{"compound": "Al2Ru", "space_group": "I4/mmm", "system": "15 GPa", "method": "LDA", "remark": "without LO-TO splitting", "highest Γ-point phonon frequency [cm^-1]": 495}
{"compound": "ordered Cd0.8Hg0.2S", "space_group": "Imm2", "system": "+3% (001) biaxial strain", "method": "HSE06+D3(BJ)", "theoretical bandgap energy [eV]": 1.61}
{"compound": "NbS7SeW3", "space_group": "P3m1", "system": "+1% (0001) biaxial strain", "method": "GFN1-xTB (tight binding)", "density of states N(E) averaged over approximately EF ± 0.4 eV [states/eV per atom]": 0.247, "total energy per atom referenced to zero strain [meV/atom]": 2.321, "mean in-plane stress (negative in compression) [GPa]": 2.031}
{"compound": "Li2SnMoO6", "space_group": "R-3", "system": "-4.5% biaxial strain in the (0001) plane", "method": "LDA", "remark": "without LO-TO splitting", "highest Γ-point phonon frequency [cm^-1]": 872}
{"compound": "ordered Hf0.25Zr0.75O2", "space_group": "P-42m", "system": "-3% (110) biaxial strain", "method": "PBE", "average electron effective mass [m₀]": 1.28}
{"compound": "GeSb2STe3", "space_group": "R3m", "method": "rev-vdW-DF2", "cell length a [Å]": 4.189, "lattice parameter c [Å]": 39.91, "density ρ [g/cm³]": 6.003, "nearest-neighbor distance averaged over all atoms [Å]": 2.899}
{"compound": "GaAl2PAs2", "space_group": "P3m1", "system": "-0.5% uniaxial strain along [0001]", "method": "PBEsol", "volume per atom [A^3/atom]": 21.9}
{"compound": "O6Pb2SnZr", "space_group": "Pmm2", "system": "+1.5% uniaxial deformation along [100]", "method": "r2SCAN", "volume per atom [A^3/atom]": 14.3}
{"compound": "γ-cuprous chloride", "system": "+2% uniaxial deformation along [001]", "method": "MACE-MPA-0 (machine-learned potential)", "volume per atom [A^3/atom]": 20.1, "measured": "unstrained CuCl (F-43m): volume = 19.90 Å³/atom (diffraction)"}
{"compound": "ordered Ge0.625Sn0.375", "space_group": "P3m1", "system": "-2% (11-20) biaxial strain", "method": "PBE", "volume per atom [A^3/atom]": 27.6}
{"compound": "Al2NP", "space_group": "P-4m2", "system": "in the Ga2PN lattice", "method": "PBE", "remark": "doubtful: differences from other cells or methods may come from unequal k-meshes, smearings or other settings", "elastic constant C44 [GPa]": 84.05}
{"compound": "HfPt2CoSi4", "space_group": "Pm", "method": "PBE", "average Hf-site bond length (10 nearest neighbors) [Å]": 2.744}
{"compound": "Re", "space_group": "P63/mmc", "method": "PBE", "volume per atom [A^3/atom]": 14.9}
{"compound": "BiSbSeTe2", "system": "sheet, +2% biaxial strain in its plane", "method": "SCAN", "electron affinity χ [eV]": 4.84}
{"compound": "AsBrCuGa", "space_group": "I2_12_12_1", "method": "PBE", "density ρ [g/cm³]": 4.805, "nearest-neighbor distance averaged over all atoms [Å]": 2.447, "cell length a [Å]": 5.846, "lattice parameter b [Å]": 5.969, "lattice parameter c [Å]": 11.41, "average Br-site bond length (4 nearest neighbors) [Å]": 2.703}
{"compound": "4H-zinc(II) sulfide", "system": "initial structure: P63mc", "method": "r2SCAN", "theoretical lowest direct band-gap energy E_dir [eV]": 2.604, "measured": "band gap = 3.85 eV (4H)"}
{"compound": "ordered In0.8Al0.2As", "space_group": "I-4m2", "system": "-2.4% uniaxial deformation along [100]", "method": "PBE+D3", "theoretical bandgap energy [eV]": 0.00}
{"compound": "Cd4KP3", "space_group": "R-3m", "system": "+3% biaxial strain parallel to (0001), zero out-of-plane strain", "method": "PBEsol", "nearest-neighbor distance averaged over all atoms [Å]": 2.709, "d_min(Cd–first shell) [Å]": 2.558, "first-shell Cd bond distance (max.) [Å]": 2.777}
{"compound": "CuMnTiV", "space_group": "P4mm", "method": "PBEsol", "volume per atom [A^3/atom]": 12.6}
{"compound": "Li7O6Sb", "space_group": "R3", "system": "[1-100]–[11-20] shear strain: +3.6%", "method": "HSE06@PBE", "theoretical lowest direct band-gap energy E_dir [eV]": 5.589}
{"compound": "CdZnTe2", "space_group": "P-4m2", "system": "-1.2% biaxial strain in the (110) plane", "method": "PBEsol", "cell length a [Å]": 4.432, "lattice parameter c [Å]": 6.239, "density ρ [g/cm³]": 5.869, "nearest-neighbor distance averaged over all atoms [Å]": 2.676, "d_min(Cd–first shell) [Å]": 2.784, "first-shell Cd bond distance (max.) [Å]": 2.784}
{"compound": "Nb2Co2CuAg", "space_group": "Pmma", "system": "+3% shear strain between [100] and [010]", "method": "r2SCAN+rVV10", "density of states N(E) averaged over approximately EF ± 0.4 eV [states/eV per atom]": 0.955, "spin polarization near EF [%]": -0.58, "maximum local spin moment [μ_B]": 1.668}
{"compound": "S4Se4Sn3Zr", "space_group": "P-3m1", "method": "PET-OMAD-S+D3(BJ) (machine-learned potential)", "volume per atom [A^3/atom]": 22.3}
{"compound": "TaSiC2", "space_group": "P63mc", "method": "PET-OMat-S (machine-learned potential)", "formation energy per atom [eV atom⁻¹]": 0.08}
{"compound": "CGe2Si", "space_group": "Pmm2", "method": "GFN1-xTB (tight binding)", "volume per atom [A^3/atom]": 17.7}
{"compound": "C4Nb2TaTi", "space_group": "P2/m", "system": "+4.5% uniaxial deformation along [100]", "method": "PBE", "density of states N(E) averaged over approximately EF ± 0.2 eV [states/eV per atom]": 0.358, "total energy per atom referenced to zero strain [meV/atom]": 30.21, "axial stress under uniaxial loading (tensile positive) [GPa]": 19.49}
{"compound": "FeRuS4", "space_group": "P2/m", "method": "WC", "volume per atom [A^3/atom]": 14.3}
{"compound": "C6Yb", "space_group": "P6_3/mmc", "method": "PBEsol", "softest optical mode frequency at q = 0 (negative if unstable) [cm^-1]": 60.69}
{"compound": "ordered PbSe0.5Te0.5", "space_group": "Pm", "system": "-1.5% (010) biaxial strain", "method": "GFN1-xTB (tight binding)", "total energy per atom referenced to zero strain [meV/atom]": 5.689, "mean in-plane stress (negative in compression) [GPa]": -2.219}
{"compound": "Ca2O6TiZr", "space_group": "Amm2", "method": "r2SCAN+rVV10", "remark": "doubtful", "mh* (harmonic average over directions) [m₀]": 1.701}
{"compound": "In2Ga3P5", "space_group": "I-4m2", "method": "GFN1-xTB (tight binding)", "volume per atom [A^3/atom]": 23.7}
{"compound": "InTe", "space_group": "Fm-3m", "system": "+1% biaxial strain in the (001) plane", "method": "SevenNet-0 (machine-learned potential)", "remark": "without LO-TO splitting", "highest Γ-point phonon frequency [cm^-1]": 57}